Computed values

| compound | space group | functional | remark | computed band gap [eV] | lab value |
|---|---|---|---|---|---|
| Sr2PtI | P21/m, #11 | HSE | - | 0.00 | - |
| MgTiPt2Sb2 | I-42d, #122 | HSE | - | 1.05 | - |
| Y2RuCu3Ga4 | P-4m2 | r²SCAN | - | 0.00 | - |
| NdAsO4 | I41/a | HSE | 4f levels left out | 6.21 | - |
| SrSiO3 | R-3c, #167 | HSE | - | 6.19 | - |
| Sr5Cu2O8 | I4/mmm, #139 | HSE | - | 2.03 | - |
| LaY2N3 | C2/m, #12 | r²SCAN | - | 0.61 | - |
| LaAm4N5 | I4/m, #87 | r²SCAN | - | 0.00 | - |
| GdFeO3-type BiRhO3 | - | HSE | - | 1.71 | band gap = 1.3 eV (powder, diffuse reflectance) |
| KAg2RhF6 | R-3, #148 | HSE | - | 3.79 | - |
| AlSnSbO6 | P-31c | HSE | - | 3.57 | - |
| In2Se | Cmcm, #63 | HSE | - | 0.00 | - |
| Cs4WF10 | I4, #79 | HSE | - | 3.85 | - |
| LiAgTe | F-43m, #216 | r²SCAN | - | 0.79 | - |
| MgAgGa2 | C2/c, #15 | r²SCAN | - | 0.00 | - |
| Ag2Nb4O7(SeO3)4 | P-1, #2 | HSE | - | 3.08 | - |
| Be(OH)2 | P41212 | HSE | - | 7.47 | - |
| U4RhGa12 | Im-3m, #229 | r²SCAN | - | 0.00 | - |
| Cs4SnS4 | P42/nmc | HSE | - | 3.51 | - |
| K3Ti2TaO8 | P-3m1 | r²SCAN | - | 3.47 | - |
| PbV(PO4)2 | C2/m, #12 | HSE | - | 2.98 | - |
| CaHgGa2Br8 | R-3, #148 | HSE | - | 2.88 | - |
| LaZn2AlSi | Imm2, #44 | r²SCAN | - | 0.00 | - |
| Ba2RhAgN | P4/mmm | r2SCAN+rVV10 | - | 0.00 | - |
| C14H19N3 | P21, #4 | HSE | - | 4.30 | - |
| Ni2Fe3P6TeO24 | R3, #146 | HSE | - | 1.35 | - |
| Na2MnGeO4 | Pc, #7 | HSE | - | 3.37 | - |
| Cu3S2 | R32 | HSE | - | 0.00 | - |
| CsNpNbO6 | Imma, #74 | r2SCAN+U | - | 2.26 | - |
| C6H5Cl3Se | P-1 | HSE | - | 3.02 | - |
| Li4P2O8·4H2O | P21/c, #14 | HSE | - | 6.33 | - |
| NaTl2PaTe4 | P2/m, #10 | HSE | - | 0.98 | - |